Computed values

Ba2RuNbO6 (space group P4/mmm); MACE-MPA-0 (machine-learned potential); bulk modulus: 155 GPa
rock-salt scandium nitride (space group Fm-3m), in the HfN lattice; DFT (PBE); bulk modulus: 189 GPa [observed: ScN (Fm-3m): bulk modulus 221 GPa (powder, synchrotron XRD in a diamond anvil cell to 53.9 GPa)]
Mg5ZnS5Se (space group P2); PET-OMAD-S (machine-learned potential); bulk modulus: 56 GPa
rock-salt GaN (space group Fm-3m); DFT (PBEsol); bulk modulus: 226 GPa [observed: bulk modulus 208 GPa (rock salt, high-pressure phase, bulk sample, high-pressure X-ray diffraction)]